Calculated properties

HSE06 run on tetragonal LaAgSb2 (space group P4/nmm, no. 129) finished: calculated energy gap = 0.0 eV; vs lab value: band gap = 0 eV (a metal, no gap)
revTPSS run on Ba2Al3Ge (space group P-6m2) finished: calculated energy gap = 0.0 eV
PET-OMat-S (machine-learned potential) run on trigonal Ge6SSe4Te (space group P3m1, no. 156) finished: C44 = 26.12 GPa, Voigt-Reuss-Hill Poisson ratio ν_VRH = 0.258, isotropic aggregate VP = 3.373 km s⁻¹, polycrystalline shear wave velocity = 1.925 km s⁻¹, Debye temperature (elastic) = 220.2 K
r2SCAN run on tetragonal Ti2NbSb (space group P4/mmm, no. 123) finished: electronic DOS in a window of about ±0.2 eV centered on the Fermi energy = 0.729 states/eV per atom, avg. Fermi velocity vF = 3.415 10⁵ m/s, direction-averaged Drude plasma frequency = 3.877 eV, bare in-plane plasma frequency ωp,ab = 3.616 eV, ħω_p,c = 4.353 eV, direction-averaged ρλ = 13.42 10⁻¹⁶ Ω m²
r2SCAN run on Ba3Lu4O9 (space group R3), -0.75% uniaxial strain along [1-100] (remark: without LO-TO splitting) finished: ω_max(Γ) = 687 cm-1
PBEsol run on orthorhombic TiMo2Sb (space group Ama2, no. 40) finished: softest optical mode frequency at q = 0 (negative if unstable) = 111.8 cm-1, electron-phonon coupling parameter = 0.480, electron mean free path at 300 K = 4.155 nm
r2SCAN run on rhombohedral KCoS2 (space group R3m, no. 160) finished: mean atomic volume = 18 Å³ per atom
RS-DDH run on monoclinic Hf2TiS5Se (space group Cm, no. 8), +3% [100] uniaxial strain finished: calculated min. direct gap = 1.124 eV
PBEsol run on monoclinic PbSbO2F (space group P21/m, no. 11) finished: density = 6.978 g cm⁻³, average nearest-neighbour interatomic distance = 2.146 Å, lattice parameter along the a axis = 5.972 Å, b-axis lattice constant = 4.168 Å, β (conventional cell) = 90.24 degrees, mean Sb-site bond distance (CN = 4) = 2.101 Å
PBEsol run on α-Li2O, +3% [111] uniaxial strain finished: mean atomic volume = 8 Å³ per atom; vs lab value: unstrained Li2O (Fm-3m): volume = 8.23 Å³/atom (diffraction)
r2SCAN run on wolframite-type MgMoO4 (space group P2/c, no. 13), P = 6 GPa finished: softest optical mode frequency at q = 0 (negative if unstable) = 125.5 cm-1, mean clamped-ion dielectric constant = 4.562, long-wavelength refractive index n∞ averaged over polarisation directions = 2.136; vs lab value: MgMoO4 (C2/m) at ambient pressure: refractive index = 1.84 (powder, at 589 nm, greatest principal value, grain immersion in white light)
r2SCAN run on monoclinic BaPbS2 (space group Pm, no. 6), constrained to the BaSnS2 lattice finished: average nearest-neighbour interatomic distance = 2.773 Å, mean Pb-site bond distance (CN = 3) = 2.728 Å
HSE06 run on cubic TiMnRhGe (space group F-43m, no. 216), ε_biax = -1.6% in the (001) plane finished: calculated min. direct gap = 1.403 eV, strain-induced change in total energy = 9.283 meV/atom, ⟨σ∥⟩ (tension positive) = -7.266 GPa
PBEsol run on triclinic Na2AsPS4 (space group P1, no. 1), +2% [001] uniaxial strain (remark: without LO-TO splitting) finished: ω_max(Γ) = 500 cm-1
SevenNet-0 (machine-learned potential) run on triclinic TlHPbF6 (space group P1, no. 1) finished: formation energy = -1.8 eV atom⁻¹
r2SCAN run on orthorhombic ordered MgSe0.5S0.5 (space group Pmc21, no. 26) finished: Γ-point frequency of the computational cell's topmost phonon branch = 345.5 cm-1, E_mix (ref. MgSe and MgS, both P63mc) = 4.695 meV/atom